{"compound": "Hf2Rh", "space_group": "I4/mcm", "system": "+2% biaxial strain in the (100) plane, other dimensions held", "method": "LDA", "D(E) averaged from about 0.2 eV below to about 0.2 eV above EF [states/eV per atom]": 1.105}
{"compound": "alpha-SnO", "method": "r²SCAN+D3(BJ)", "average volume per atom [Å^3/atom]": 17.2, "measured": "volume = 18.13 Å³/atom (296 K, diffraction)"}
{"compound": "RuCo2NiSi8", "space_group": "Pmmm", "system": "+2.4% shear strain between [010] and [100]", "method": "PBEsol", "D(E) averaged from about 0.4 eV below to about 0.4 eV above EF [states/eV per atom]": 0.340, "strain energy per atom [meV per atom]": 2.054, "shear component of the stress tensor [GPa]": 2.126}
{"compound": "PbS", "system": "sheet", "method": "PBEsol", "lowest q = 0 optical phonon frequency ν_opt (minus sign if imaginary) [cm⁻¹]": 38.03}
{"compound": "GeSc2Te4", "system": "2D slab, +2.4% biaxial strain in its plane", "method": "rev-vdW-DF2", "strain energy per atom [meV per atom]": 7.202, "average in-plane stress (tensile positive) [N/m]": 2.550}
{"compound": "Na2BaMn6O14", "space_group": "C2", "method": "PBE+U", "a [Å]": 13.90, "length of lattice vector b [Å]": 8.532, "unit-cell parameter c [Å]": 5.189, "interaxial angle β in the conventional cell [°]": 90.50}
{"compound": "YLuAl2O6", "space_group": "P-3m1", "system": "at 20 GPa", "method": "PBEsol", "relative volume variation [%]": -8.345}
{"compound": "TaNbO5", "space_group": "Pmm2", "system": "+2% biaxial strain in the (100) plane", "method": "PBE", "a [Å]": 3.801, "length of lattice vector b [Å]": 13.33, "unit-cell parameter c [Å]": 4.031, "theoretical density [g/cc]": 5.755, "avg. NN distance rNN [Å]": 1.880, "minimum first-shell coordination distance d_min of Nb [Å]": 1.783}
{"compound": "CdMnSeTe", "space_group": "Cm", "system": "+1.5% uniaxial strain along [100], other dimensions held", "method": "LDA", "largest local magnetic moment (spin contribution) [Bohr magnetons]": 4.200}
{"compound": "1T-HfSe2", "space_group": "P-3m1", "method": "GW (G0W0 from LDA)", "theoretical minimum direct band gap [eV]": 2.090, "measured": "smallest direct gap = 2.02 eV (1T, reflectivity)"}
{"compound": "NaVF5", "space_group": "Pnma", "method": "PBE+U", "largest local magnetic moment (spin contribution) [Bohr magnetons]": 1.000}
{"compound": "MgSnO2", "space_group": "P4mm", "method": "PBE+D3(BJ)", "remark": "doubtful", "average volume per atom [Å^3/atom]": 17.1}
{"compound": "corundum-type In2S3", "system": "+0.8% biaxial strain in the (0001) plane", "method": "PBE0", "theoretical minimum direct band gap [eV]": 1.999, "measured": "unstrained In2S3 (β, I41/amd): smallest direct gap = 2.03 eV (300 K, optical)"}
{"compound": "γ-Zn3P2O8", "system": "+2% uniaxial strain along [010]", "method": "LDA", "me* [m₀]": 0.42}
{"compound": "AgMgN", "space_group": "P63/mmc", "method": "PET-OMat-S (machine-learned potential)", "lowest q = 0 optical phonon frequency ν_opt (minus sign if imaginary) [cm⁻¹]": -110.3}
{"compound": "Fe2AsI", "system": "2D slab", "method": "PW91", "remark": "doubtful", "work function [eV]": 5.08}
{"compound": "MoWN2", "space_group": "P-6m2", "system": "P-6m2 order with 6% unlike pairs", "method": "PBE", "D(E) averaged from about 0.4 eV below to about 0.4 eV above EF [states/eV per atom]": 0.460, "energy relative to the P-6m2 ordering with 12% unlike pairs [meV per atom]": 2.337}
{"compound": "HfTaC2", "space_group": "P4/mmm", "method": "PBEsol", "remark": "without LO-TO splitting", "highest phonon wavenumber at q = 0 (without LO–TO splitting) [cm⁻¹]": 639}
{"compound": "AlB4N3P2", "space_group": "Cm", "method": "PBE0@PBE", "theoretical energy gap [eV]": 2.08}
{"compound": "ordered Cs0.5K0.5F", "space_group": "P4/mmm", "method": "HSE06@PBE", "theoretical minimum direct band gap [eV]": 7.229}
{"compound": "marcasite FeTe2", "space_group": "Pnnm", "system": "-1% uniaxial strain along [010]", "method": "PET-OMat-S (machine-learned potential)", "remark": "without LO-TO splitting", "highest phonon wavenumber at q = 0 (without LO–TO splitting) [cm⁻¹]": 266}
{"compound": "PbGe2SiO8", "space_group": "Imm2", "system": "at 4 GPa", "method": "PET-OMat-S (machine-learned potential)", "average volume per atom [Å^3/atom]": 10.3}
{"compound": "La2ZnTiO6", "space_group": "Fm-3m", "method": "LDA", "theoretical energy gap [eV]": 2.33, "measured": "La2ZnTiO6 (P21/c): band gap = 3.9 eV (powder, diffuse reflectance)"}
{"compound": "CsCl-type CsBr", "space_group": "Pm-3m", "method": "MS2", "average volume per atom [Å^3/atom]": 40.5}